Simulation summary

| Crystal | Space group | Case | experiment | Theory | Remark | Result |
|---|---|---|---|---|---|---|
| FeNiPtCu | No. 47 | (110) face | - | r2SCAN | - | work function 4.62 eV |
| DyTaN2S | P3m1 | - | - | r2SCAN | - | density 9.04 g/cm³; energy above competing phases 114 meV/atom |
| CuP2 | No. 14 | temperature: 300 | thermal conductivity 4.66 W/(m K) (single crystal, in the basal plane, 300 K, less the electrons' part, steady-state comparative method) | HSE06 | - | lattice thermal conductivity in its best direction at 300 K by the Boltzmann equation in HSE06 3.98 W/(m K); mean lattice thermal conductivity with one isotope of each element at 300 K by the Boltzmann equation in HSE06 3.30 W/(m K); share of the heat-carrying phonons' scattering that is by four-phonon collisions at 300 K by the Boltzmann equation in HSE06 17.0 %; free path beyond which half of the heat is carried at 300 K by the Boltzmann equation in HSE06 61.2 nm; lattice thermal conductivity along a at 300 K by the Boltzmann equation in HSE06 3.42 W/(m K); lattice thermal conductivity along b at 300 K by the Boltzmann equation in HSE06 3.11 W/(m K) |
| GeSiAs2 | R3m | - | - | HSE06 | - | calculated least direct gap 1.50 eV |
| NaSr2SbO | No. 123 | carriers: both | - | HSE06 with spin-orbit coupling where it matters, at 300 K | - | density-of-states mass of the electrons in HSE06 0.21 mₑ; density-of-states mass of the holes in HSE06 0.26 mₑ |
| CuSi2P3 | No. 9 | (010) face | - | r2SCAN | - | ionization energy 4.97 eV |
| AgBiS2 | No. 15 | - | AgBiS2 (alloy, Fm-3m): band gap 0.79 eV (photothermal deflection spectroscopy) | HSE06 | - | calculated band gap 0.71 eV |
| La4O4(Se2)(SeO3) | No. 2 | - | - | r2SCAN | - | calculated band gap 2.50 eV |
| Ti10O13N3 | No. 63 | - | - | r2SCAN | - | width of the hyperbolic range of photon energy 0.36 eV; chroma C* 18; lightness L* 46; redness a* 16; yellowness b* 9; least plasma energy over polarisations 0.42 eV |
| InGaAl8Bi2Sb8 | No. 156 | temperature: 300 | - | Boltzmann equation in r2SCAN | - | mean lattice thermal conductivity at 300 K by the Boltzmann equation in r2SCAN 16.40 W/(m K); lattice thermal conductivity in its worst direction at 300 K by the Boltzmann equation in r2SCAN 7.22 W/(m K); ratio of the best direction's lattice thermal conductivity to the worst's at 300 K by the Boltzmann equation in r2SCAN 2.91; mean width of the phonons, as a share of their frequency, at 300 K by the Boltzmann equation in r2SCAN 0.31 %; share of the lattice thermal conductivity that is tunnelling between modes at 300 K by the Boltzmann equation in r2SCAN 0.38 % |
| Ge5P12Se5 | No. 6 | - | - | vdW-DF-cx | - | calculated least direct gap 0.48 eV |
| Ca2TiNbO6 | No. 146 | - | - | r2SCAN | the magnetic order is undecided | magnetic moment 0.10 μB per atom |
| Rh2Si | No. 225 | - | - | r2SCAN | - | calculated band gap 0.00 eV |
| BiZrNbO6 | No. 33 | - | - | HSEsol | without LO-TO splitting | highest zone-center phonon 859 cm⁻¹ |
| Au2Be | No. 58 | - | - | r2SCAN | - | density 14.74 g/cm³; energy above competing phases 93 meV/atom; cohesive energy 3.57 eV/atom; states at Fermi level 0.18 per eV per atom |
| delafossite LaCuO2 | No. 166 | temperature: 300 | - | Boltzmann equation in r2SCAN | - | mean lattice thermal conductivity in r2SCAN at 300 K 15.0 W/(m K); lattice thermal conductivity in its worst direction at 300 K by the Boltzmann equation in r2SCAN 12.49 W/(m K); ratio of the best direction's lattice thermal conductivity to the worst's at 300 K by the Boltzmann equation in r2SCAN 1.61; mean width of the phonons, as a share of their frequency, at 300 K by the Boltzmann equation in r2SCAN 2.57 %; share of the lattice thermal conductivity that is tunnelling between modes at 300 K by the Boltzmann equation in r2SCAN 1.00 % |
| TiNb2Cu | No. 129 | spin-orbit: if heavy | - | isotropic Eliashberg theory in r2SCAN | - | superconducting temperature by isotropic Eliashberg theory 14.7 K |
| Mo2B | No. 87 | (111) face | - | r2SCAN | - | work function 4.20 eV |
| CuGa6AsS5 | No. 157 | - | - | r2SCAN | - | magnetic moment 0.00 μB per atom |
| W4As2Se11 | P3 | - | - | r2SCAN+rVV10 | - | magnetic moment 0.00 μB per atom |
| Ru2Ir2BeSi2 | No. 62 | - | - | PBEsol | - | formation energy -0.60 eV per atom |
| GaAl3N4 | No. 31 | - | GaAl3N4 (alloy, P63mc): band gap 5.2 eV (film, doped, 295 K, photoluminescence) | HSE06 | - | calculated band gap 4.96 eV |
| anatase-type ZrO2 | No. 141 | (101) face | ZrO2 (monoclinic, P21/c): mean surface energy 1.9 J/m² (surface enthalpy, derived from experimental data) | r2SCAN | - | surface energy 0.97 J/m² |
| PtIn | No. 221 | - | - | r2SCAN+rVV10 | - | plasma frequency along a 8.23 eV; plasma frequency along b 8.23 eV; plasma frequency along c 8.23 eV; highest plasma frequency of any direction 8.23 eV |